Computed values

crystal	symmetry	method	remark	result	expt.
Pa5Bi3Sb	P63/mcm	r2SCAN+rVV10	the magnetic order is undecided	largest atom-resolved magnetic moment 0.80 μ_B; volume magnetization μ0M 0.00 T; abs((N_↑ − N_↓)/(N_↑ + N_↓)) at EF 0.0 %	-
CeCo6Ni6B6	R-3m	r2SCAN	-	largest atom-resolved magnetic moment 0.70 μ_B; volume magnetization μ0M 0.17 T; abs((N_↑ − N_↓)/(N_↑ + N_↓)) at EF 39 %	-
Mn3Cl8	P2, #3	r2SCAN+rVV10	-	largest atom-resolved magnetic moment 4.36 μ_B; volume magnetization μ0M 0.14 T; FM stabilisation energy against the most favourable competing order -9 meV per magnetic atom	-
Ti11Li4B6O12	P-62m, #189	r2SCAN	the magnetic order is undecided	largest atom-resolved magnetic moment 0.13 μ_B; volume magnetization μ0M 0.01 T; abs((N_↑ − N_↓)/(N_↑ + N_↓)) at EF 55 %; FM stabilisation energy against the most favourable competing order 1 meV per magnetic atom	-
Fe3Ti	Fm-3m, #225	r2SCAN	-	largest atom-resolved magnetic moment 2.70 μ_B; volume magnetization μ0M 1.27 T; abs((N_↑ − N_↓)/(N_↑ + N_↓)) at EF 50 %	-
CrLaO3	Pnma, #62	r2SCAN	-	largest atom-resolved magnetic moment 2.33 μ_B; volume magnetization μ0M 0.00 T; FM stabilisation energy against the most favourable competing order -78 meV per magnetic atom	ordered moment 2.45 μB (for Cr, 4.2 K)
BaHoMn2O6	P4/mmm	r2SCAN	4f moments left out	largest atom-resolved magnetic moment 2.92 μ_B; volume magnetization μ0M 0.72 T; abs((N_↑ − N_↓)/(N_↑ + N_↓)) at EF 100 %; FM stabilisation energy against the most favourable competing order 13 meV per magnetic atom	-
NiCa2H6	Fm-3m, #225	r2SCAN	-	largest atom-resolved magnetic moment 0.94 μ_B; volume magnetization μ0M 0.00 T; abs((N_↑ − N_↓)/(N_↑ + N_↓)) at EF 0.0 %; FM stabilisation energy against the most favourable competing order -170 meV per magnetic atom	-
Ti2BaP2O	P4/mmm, #123	r2SCAN	-	largest atom-resolved magnetic moment 0.46 μ_B; volume magnetization μ0M 0.00 T; abs((N_↑ − N_↓)/(N_↑ + N_↓)) at EF 0.0 %; FM stabilisation energy against the most favourable competing order -25 meV per magnetic atom	-
UGd2O6	Immm, #71	r2SCAN	-	largest atom-resolved magnetic moment 6.87 μ_B; volume magnetization μ0M 0.00 T; FM stabilisation energy against the most favourable competing order -2 meV per magnetic atom	-
AgFeSe2	P-4m2	r2SCAN	-	largest atom-resolved magnetic moment 3.47 μ_B; volume magnetization μ0M 0.00 T; FM stabilisation energy against the most favourable competing order -382 meV per magnetic atom	-
InLi3	P4/mmm, #123	r2SCAN	-	largest atom-resolved magnetic moment 0.08 μ_B; volume magnetization μ0M 0.03 T; abs((N_↑ − N_↓)/(N_↑ + N_↓)) at EF 12 %; FM stabilisation energy against the most favourable competing order 13 meV per magnetic atom	-
CsBa3Ge4	Pmm2	r2SCAN	-	largest atom-resolved magnetic moment 0.05 μ_B; volume magnetization μ0M 0.01 T; abs((N_↑ − N_↓)/(N_↑ + N_↓)) at EF 1 %	-
WC-type TaC	-	r2SCAN	-	largest atom-resolved magnetic moment 0.26 μ_B; volume magnetization μ0M 0.33 T; abs((N_↑ − N_↓)/(N_↑ + N_↓)) at EF 10 %; FM stabilisation energy against the most favourable competing order 31.7 meV per magnetic atom	-
La3Ga	Pm-3m	r2SCAN	the magnetic order is undecided	largest atom-resolved magnetic moment 0.09 μ_B; volume magnetization μ0M 0.04 T; abs((N_↑ − N_↓)/(N_↑ + N_↓)) at EF 13 %; FM stabilisation energy against the most favourable competing order 1 meV per magnetic atom	-
Lu3In	P63/mmc	r2SCAN	the magnetic order is undecided	largest atom-resolved magnetic moment 0.15 μ_B; volume magnetization μ0M 0.00 T; abs((N_↑ − N_↓)/(N_↑ + N_↓)) at EF 0.0 %; FM stabilisation energy against the most favourable competing order -2 meV per magnetic atom	-
Co2LiO4	P2/m, #10	r2SCAN+U	-	largest atom-resolved magnetic moment 1.02 μ_B; volume magnetization μ0M 0.00 T; FM stabilisation energy against the most favourable competing order -19 meV per magnetic atom	-
Os4EuSb12	Im-3, #204	r2SCAN	-	largest atom-resolved magnetic moment 6.86 μ_B; volume magnetization μ0M 0.16 T; abs((N_↑ − N_↓)/(N_↑ + N_↓)) at EF 39 %; FM stabilisation energy against the most favourable competing order 21 meV per magnetic atom	saturation moment per atom 0.3529 μB (1.8 K, magnetisation)
SnNi6Se2	I-4m2, #119	r2SCAN+rVV10	the magnetic order is undecided	largest atom-resolved magnetic moment 0.10 μ_B; volume magnetization μ0M 0.03 T; abs((N_↑ − N_↓)/(N_↑ + N_↓)) at EF 6 %; FM stabilisation energy against the most favourable competing order 0.0 meV per magnetic atom	-
AlMn2B4	Immm, #71	r2SCAN	-	largest atom-resolved magnetic moment 2.35 μ_B; volume magnetization μ0M 0.00 T; abs((N_↑ − N_↓)/(N_↑ + N_↓)) at EF 0.0 %; FM stabilisation energy against the most favourable competing order -33.2 meV per magnetic atom	-
Ir4RhFe	C2/m, #12	r2SCAN	-	largest atom-resolved magnetic moment 3.16 μ_B; volume magnetization μ0M 0.00 T; abs((N_↑ − N_↓)/(N_↑ + N_↓)) at EF 0.0 %; FM stabilisation energy against the most favourable competing order -46 meV per magnetic atom	-
ScFeP	Pnma	r2SCAN	-	largest atom-resolved magnetic moment 2.44 μ_B; volume magnetization μ0M 0.54 T; abs((N_↑ − N_↓)/(N_↑ + N_↓)) at EF 69 %; FM stabilisation energy against the most favourable competing order 48 meV per magnetic atom	-
NbSnS4	P-3m1, #164	r2SCAN	the magnetic order is undecided	largest atom-resolved magnetic moment 0.43 μ_B; volume magnetization μ0M 0.06 T; abs((N_↑ − N_↓)/(N_↑ + N_↓)) at EF 12 %; FM stabilisation energy against the most favourable competing order 0.0 meV per magnetic atom	-
barium monoferrite (Fe2BaS4)	I4/m, #87	r2SCAN+rVV10	-	largest atom-resolved magnetic moment 3.12 μ_B; volume magnetization μ0M 0.00 T	-